D022 VNi3 (space group I4/mmm, No. 139), (100)-oriented surface, slab thickness = 3.5 Å by PBE -> DOS within ~0.2 eV of EF 1.534 states/eV per atom
orthorhombic LiLaSnP2 (space group Pmmm, No. 47) by WC -> DOS within ~0.4 eV of EF 0.309 states/eV per atom
Bi2SbAsSeTe5 (space group Pm), sheet, 1 layer by PBE+D4 (remark: doubtful) -> E_vac − E_VBM 5.06 eV
elemental tin, (110)-oriented film, t ≈ 10 Å, outermost Sn atoms replaced with In by PBEsol -> work function 4.12 eV
zincblende gallium(III) antimonide (space group F-43m, No. 216), (110)-oriented surface, slab thickness = 11.0 Å by r²SCAN -> CBM depth below vacuum 4.02 eV; vs lab value: electron affinity 4.06 eV (single crystal, (110) face, photoelectric threshold minus gap)
SnGeSiN4, (100)-oriented film, film thickness ~14 Å, plane indexed on the ordered lattice by PBEsol -> CBM depth below vacuum 4.87 eV
monoclinic GdY5 (space group Pm, No. 6) by PBEsol -> net magnetic moment μ 1.33 μB/atom
tetragonal NiAl4 (space group I4/m, No. 87), (001)-oriented surface, slab thickness = 9.7 Å by PBE -> surface energy 0.90 J/m2
4H-tin(IV) sulfide, Vac_S× (site 1 of 2), supercell size: 24 atoms by HSE06@PBE -> theoretical largest energy gap near the Fermi level 1.090 eV, theoretical occupied-unoccupied gap 1.090 eV; vs lab value: undoped SnS2 (4-layer polytype, P63mc): band gap 2.22 eV (optical absorption)
orthorhombic ordered Na0.75Li0.25C (space group Pmm2, No. 25) by PBE -> me* 0.81 m₀
orthorhombic antimony(III) selenide (space group Pnma, No. 62), nanosheet, 1 layer thick by PBEsol+D3(BJ) -> theoretical smallest direct gap 0.798 eV; vs lab value: bulk Sb2Se3 (orthorhombic, Pnma): smallest direct gap 1.17 eV (298 K)
HfZr2Se5Te (space group Cm), sheet, 2 layers by PBE+rVV10L (remark: doubtful: the average over energy may be far from the value at the Fermi level itself, and can even change the other way) -> DOS within ~0.2 eV of EF 0.136 states/eV per atom
theta-aluminium oxide (space group C2/m, No. 12), (001)-oriented surface, slab thickness = 16.5 Å by LDA (remark: doubtful: it includes the strain energy of another functional's geometry) -> surface energy 1.84 J/m2; vs lab value: Al2O3 (phase not stated): mean surface energy 0.905 J/m² (polycrystal)
orthorhombic In2AlGaP2As2 (space group Fmm2, No. 42) by r²SCAN -> mean atomic volume 24.2 Å^3/atom
rhombohedral AgP2BiSe6 (space group R-3, No. 148), nanosheet, thickness of 2 layers by PBE+D3(BJ) -> CBM depth below vacuum 4.06 eV
ordered SnSe1.5S0.5, vanadium dopant on a Sn site (next to 6 Se) in a sheet, 1-in-12 replacement by PBE (remark: doubtful) -> total spin magnetic moment of the cell 1 μB
tetragonal SrPd2Ge2 (space group I4/mmm, No. 139), Si_Ge, 1-in-10 replacement by r²SCAN -> ΔE_sub -0.11 eV
cubic elemental silver (space group Fm-3m, No. 225), (001)-oriented surface, slab thickness = 10.4 Å by LDA (remark: doubtful: it includes the strain energy of another functional's geometry) -> surface energy 1.24 J/m2; vs lab value: Ag (Fm-3m): mean surface energy 1.12 J/m² (solid at melting point)
scandium monosulphide, (110)-oriented film, t ≈ 11 Å, outermost Sc atoms replaced with La by optB88-vdW -> DOS within ~0.2 eV of EF 0.723 states/eV per atom
monoclinic ordered Hf0.5Ti0.5O2 (space group C2/m, No. 12), (001)-oriented surface, slab thickness = 19.6 Å by r²SCAN -> E_vac − E_VBM 7.00 eV
orthorhombic magnesium germanium nitride, (100)-oriented surface, slab thickness = 11.1 Å by PBE -> surface energy 1.59 J/m2
BiSb3O4Br4, nanosheet by HSE03 -> theoretical largest energy gap near the Fermi level 2.390 eV, theoretical occupied-unoccupied gap 2.390 eV
InBr3 (space group C2/m), sheet, 1 layer by PBEsol+D3 -> CBM depth below vacuum 4.40 eV
orthorhombic Sn2GeSiO8 (space group Cmm2, No. 35), Bi_Sn (site 2 of 2), 1-in-4 replacement by PBE -> theoretical occupied-unoccupied gap 0.000 eV
orthorhombic SnSeO4 (space group Pnma, No. 62) by PBEsol -> lattice constant a 8.891 Å, unit cell dimension b 5.694 Å, lattice constant c 7.340 Å
tetragonal Ti4CN3 (space group P4/mmm, No. 123), Vac_N× (site 2 of 2), 32-atom supercell, elemental reference states by SevenNet-0 (machine-learned potential) -> defect formation enthalpy ΔHf 2.92 eV
MgSiN2 (space group R-3m) by MS2 (remark: doubtful: it includes the strain energy of another functional's geometry) -> heat of formation -1.02 eV per atom
rhombohedral AlNbN2 (space group R-3m, No. 166) by LDA -> DOS within ~0.4 eV of EF 0.227 states/eV per atom
cubic elemental iron (space group Fm-3m, No. 225) by PBEsol (remark: doubtful) -> DOS within ~0.4 eV of EF 1.630 states/eV per atom
tetragonal Ni2MnGa (space group I4/mmm, No. 139), (100)-oriented surface, slab thickness = 5.6 Å by PBEsol -> work function 4.53 eV
rutile-type chromium(IV) oxide, (001)-oriented surface, slab thickness = 5.8 Å by LDA -> E_vac − E_VBM 6.35 eV
scheelite-type rubidium pertechnetate, (001)-oriented surface, slab thickness = 13.1 Å by HSE06 -> theoretical smallest direct gap 4.902 eV